Simulation summary

Within r²SCAN, cubic BEuPd₃ (Pm3̄m, cubic) is found to have a density of states within about 0.2 eV of the Fermi energy of 1.493 states/eV per atom, a spin polarisation of the electronic states near the Fermi level of 52.16 %, a stiffness matrix element C11 of 178.8 GPa, a stiffness matrix element C12 of 108.3 GPa, a stiffness matrix element C44 of -9.64 GPa and a maximum local spin moment of 6.424 μ_B.
Within LDA, NbMoS4 (R3m) is found to have a density of states within about 0.2 eV of the Fermi energy of 0.450 states/eV per atom.
Within vdW-DF-cx, rhombohedral C₅Hf₂Nb₂W (R3m, rhombohedral) is found to have a density of states within about 0.2 eV of the Fermi energy of 0.269 states/eV per atom.
Within r²SCAN, monoclinic As₂NNi₂Sr₂ (C2/m, monoclinic) (uniaxially strained by +1% along [001]) is found to have a density of states within about 0.2 eV of the Fermi energy of 0.580 states/eV per atom, an elastic strain energy of 0.661 meV atom⁻¹ and a σ_uniaxial (tensile > 0) of 1.046 GPa.
Within r²SCAN, trigonal CHfNbSi (P3̄m1, trigonal) is found to have a density of states within about 0.2 eV of the Fermi energy of 0.371 states/eV per atom.
Within SG4, orthorhombic Al₄NbPt₂W₂ (C222, orthorhombic) (pressurized to 4 GPa) is found to have a density of states within about 0.2 eV of the Fermi energy of 0.703 states/eV per atom.
Within LAK, Cr2Co (Fd-3m) (on the lattice of Cr2Ru) is found to have a density of states within about 0.2 eV of the Fermi energy of 1.308 states/eV per atom, a spin polarisation of the electronic states near the Fermi level of -36.70 % and a maximum local spin moment of 1.897 μ_B.
Within LDA, TaPCl (Cm) (+2% biaxial strain in the (001) plane, other dimensions held) is found to have a density of states within about 0.2 eV of the Fermi energy of 0.283 states/eV per atom.
Within r²SCAN, CaAgSn2 (P4/nmm) (on the lattice of CaAgBi2) is found to have a density of states within about 0.2 eV of the Fermi energy of 0.534 states/eV per atom.
hexagonal Au₃Ni₂Y₃ (P6̄2m, hexagonal) was studied in PBEsol, where its density of states within about 0.2 eV of the Fermi energy equals 0.709 states/eV per atom.
Within HSE06, orthorhombic ordered LiGa₁.₅Al₀.₅In (Immm, orthorhombic) is found to have a density of states within about 0.2 eV of the Fermi energy of 0.310 states/eV per atom.
full-Heusler Co₂FeGa was studied in r²SCAN+SOC, where its density of states within about 0.2 eV of the Fermi energy equals 0.398 states/eV per atom, its maximum local spin moment equals 2.921 μ_B and its maximum magnitude of the site-projected orbital moment equals 0.041 μ_B.
tetragonal Ba₂Ge₄NiPtRu₂ (P4̄m2, tetragonal) (+1.5% isotropic strain within the (001) plane) was studied in r²SCAN, where its density of states within about 0.2 eV of the Fermi energy equals 0.375 states/eV per atom and its mean in-plane stress σ∥ (positive = tensile) equals 1.812 GPa.
Within WC, monoclinic CoCr₂NiRh₂ (Pm, monoclinic) is found to have a density of states within about 0.2 eV of the Fermi energy of 1.140 states/eV per atom.
trigonal CoRu₇W₂ (P3m1, trigonal) (strained +2.25% in shear between [11̄00] and [0001]) was studied in BEEF-vdW, where its density of states within about 0.2 eV of the Fermi energy equals 0.916 states/eV per atom, its spin polarisation of the electronic states near the Fermi level equals -2.95 % and its maximum local spin moment equals 0.612 μ_B.
Within PBEsol, In4SbSe3 (I4/mmm) (-1% biaxial strain in the (001) plane) is found to have a density of states within about 0.2 eV of the Fermi energy of 0.364 states/eV per atom, an elastic strain energy of 1.845 meV atom⁻¹ and a mean in-plane stress σ∥ (positive = tensile) of -1.206 GPa.
monoclinic Ca₂Ge₂Ir₃P₂Pd (C2, monoclinic) was studied in PBEsol, where its density of states within about 0.2 eV of the Fermi energy equals 0.471 states/eV per atom.
Zr2CdAl (P4/mmm) was studied in HSE06, where its density of states within about 0.2 eV of the Fermi energy equals 0.462 states/eV per atom and its mean Fermi speed equals 6.416 10⁵ m/s.
Within OFR2, Fe3Pt (P4/mmm) is found to have a density of states within about 0.2 eV of the Fermi energy of 0.876 states/eV per atom, a spin polarisation of the electronic states near the Fermi level of -68.26 % and a maximum local spin moment of 2.873 μ_B. As measured, Fe3Pt (Pm-3m) has an ordered moment of 2.7 μB (for Fe).
Ir4HgGa3 (P4/mmm) was studied in SCAN+rVV10, where its density of states within about 0.2 eV of the Fermi energy equals 0.368 states/eV per atom.
Within LDA+SOC, Fe3Pt2Ni5 (P4/mmm) is found to have a density of states within about 0.2 eV of the Fermi energy of 1.179 states/eV per atom, a maximum local spin moment of 2.582 μ_B and a maximum magnitude of the site-projected orbital moment of 0.064 μ_B.
MgCu4Sn-type MgNi₄Y (uniaxial ε_[110] = +2%, ε⊥ = 0) was studied in r²SCAN, where its density of states within about 0.2 eV of the Fermi energy equals 0.775 states/eV per atom, its elastic strain energy equals 3.414 meV atom⁻¹ and its σ_uniaxial (tensile > 0) equals 4.098 GPa.
rhombohedral C₅TiV₄ (R3̄m, rhombohedral) (-2% isotropic strain within the (0001) plane) was studied in HSE06, where its density of states within about 0.2 eV of the Fermi energy equals 0.248 states/eV per atom, its elastic strain energy equals 17.33 meV atom⁻¹ and its mean in-plane stress σ∥ (positive = tensile) equals -15.94 GPa.
Within vdW-DF-C09, In2NiAu3Sn3 (P3m1) is found to have a density of states within about 0.2 eV of the Fermi energy of 0.460 states/eV per atom.
tetragonal Al₅SiTe₄ (I4/m, tetragonal) (constrained to the Sc₅SiTe₄ lattice) was studied in r²SCAN+SOC, where its density of states within about 0.2 eV of the Fermi energy equals 0.283 states/eV per atom.
monoclinic CSi₂V₂Y₂ (C2/m, monoclinic) was studied in r²SCAN, where its density of states within about 0.2 eV of the Fermi energy equals 0.614 states/eV per atom.
orthorhombic CoMoPt₂ (Cmcm, orthorhombic) was studied in AM05, where its density of states within about 0.2 eV of the Fermi energy equals 1.068 states/eV per atom, its spin polarisation of the electronic states near the Fermi level equals -25.73 % and its maximum local spin moment equals 0.514 μ_B.
tetragonal AlCu₄Sc₅ (P4/mmm, tetragonal) (uniaxially strained by +4.5% along [100]) was studied in SG4, where its density of states within about 0.2 eV of the Fermi energy equals 0.722 states/eV per atom, its elastic strain energy equals 7.842 meV atom⁻¹ and its σ_uniaxial (tensile > 0) equals 3.143 GPa.
Within PBEsol, tetragonal AgInSn (P4mm, tetragonal) (pressurized to 4 GPa) is found to have a density of states within about 0.2 eV of the Fermi energy of 0.381 states/eV per atom.
Within r²SCAN+rVV10, rutile vanadium(IV) oxide (P4₂/mnm, tetragonal) is found to have a density of states within about 0.2 eV of the Fermi energy of 0.456 states/eV per atom, a spin polarisation of the electronic states near the Fermi level of 100 % and a maximum local spin moment of 1.117 μ_B.
V2MoSi2 (P4/mbm) (on the lattice of Ta2MoSi2) was studied in PBEsol+SOC, where its density of states within about 0.2 eV of the Fermi energy equals 0.969 states/eV per atom.
Within LDA, trigonal C₄CrTaTi₄ (P3m1, trigonal) is found to have a density of states within about 0.2 eV of the Fermi energy of 0.542 states/eV per atom.